Benchmark for 1:2 ordered perovskite Ba3NiNb2O9

Net moment: lab: 0.1467 μB (saturation moment per atom, polycrystal, in a saturating field, 1.4 K, high-field DC magnetization) | calculated: PBE+U 0.133 μB/atom; DFT (r2SCAN) 0 μB/atom; hybrid DFT (HSE06) 0.133 μB/atom; LC-ωPBE 0.133 μB/atom; BEEF-vdW 0.133 μB/atom; DFT (PBEsol) 0.133 μB/atom; r²SCAN+U 0 μB/atom; LDA+U 0.133 μB/atom
Static dielectric constant: lab: 31.2 (polycrystal, microwave permittivity) | calculated: r²SCAN+U and HSE06 34.2
Lattice constant a: lab: 5.755 Å (2 K, neutron powder diffraction); 5.751 Å (powder); 5.755 Å (1:2 ordered hexagonal perovskite) | calculated: DFT (r2SCAN) 5.759 Å; PBE+U 5.828 Å
Density: lab: 6.554 g/cm³ (1:2 ordered hexagonal perovskite, theoretical density from lattice parameters) | calculated: r²SCAN+U 6.51 g/cm³; DFT (r2SCAN) 6.54 g/cm³
Lattice constant c: lab: 7.065 Å (2 K, neutron powder diffraction); 7.067 Å (1:2 ordered hexagonal perovskite) | calculated: PBE+U 7.159 Å; DFT (r2SCAN) 7.075 Å